Calculated properties

## monoclinic Tl2MoO2S2 in C2/c
HSE06 results
calculated band gap: 3.02 eV

## monoclinic KZrNO5 in C2/c
SevenNet-l3i5 (machine-learned potential) results
remark: without LO-TO splitting
top optical phonon: 959 cm-1

## trigonal Ba3OS2 in P-3m1
MS0 results
hole mass (harmonic mean over directions): 0.730 m_e

## trigonal BaInAlGe2 in P3m1
PBEsol results
volume: 26.0 Å³/atom

## Ru2Ag in R32
HSE06 results
volume: 14.7 Å³/atom

## hexagonal TiWRuC in P-6m2
WC results
density of states within about 0.2 eV of the Fermi level: 0.529 states/eV per atom

## tetragonal Co4Nb3V in I4/mmm
r²SCAN results
density of states within about 0.4 eV of the Fermi level: 1.089 states/eV per atom
highest zone-centre vibration of the computed cell: 292.8 cm⁻¹
energy of mixing from CoV and CoNb in the P4/mmm structure: 29.63 meV/atom

## trigonal ordered Hg0.125Zn0.875S in P3m1
Stillinger-Weber (force field) results
lowest optical phonon at the zone centre (negative if imaginary): 25.78 cm⁻¹

## monoclinic Sr2CrNbO6 in C2/m
CAM-B3LYP results
remark: not the ground state
volume: 12.2 Å³/atom

## double perovskite Ba2ScSbO6, +2.25% biaxial strain in the (001) plane, other dimensions held
optB88-vdW results
calculated band gap: 2.34 eV
lab value: unstrained Ba2ScSbO6 (Fm-3m): band gap = 4.2 eV (powder, diffuse reflectance)

## trigonal Ga2Al4N5P in P3m1, +1.5% biaxial strain in the (11-20) plane
optB88-vdW results
density of states within about 0.4 eV of the Fermi level: 0.059 states/eV per atom

## tetragonal ZrRh2Ag in P4/mmm
vdW-DF-cx results
volume: 15.7 Å³/atom

## rhombohedral ordered Ga0.2Al0.8N in R3m, at 8 GPa
r²SCAN results
mean lattice thermal conductivity at 300 K: 165.7 W/(m K)
lattice thermal conductivity across the c axis at 300 K: 211.1 W/(m K)
mean lattice thermal conductivity at 300 K with a single isotope of each element: 172.7 W/(m K)

## cubic ScNbCo4 in F-43m
HSE06 results
calculated band gap: 0.00 eV

## rhombohedral ordered CaSe0.5Te0.5 in R3m
r²SCAN results
lowest optical phonon at the zone centre (negative if imaginary): 31.56 cm⁻¹
mean lattice thermal conductivity at 300 K: 3.140 W/(m K)
lattice thermal conductivity across the c axis at 300 K: 3.616 W/(m K)
lattice thermal conductivity along the c axis at 300 K: 2.189 W/(m K)
mean lattice thermal conductivity at 300 K with a single isotope of each element: 3.193 W/(m K)

## orthorhombic FeMn3B2 in Fmm2, -1% biaxial strain in the (001) plane
r²SCAN results
density of states within about 0.2 eV of the Fermi level: 0.825 states/eV per atom
energy relative to the unstrained cell: 2.320 meV/atom
mean in-plane stress, positive in tension: -4.912 GPa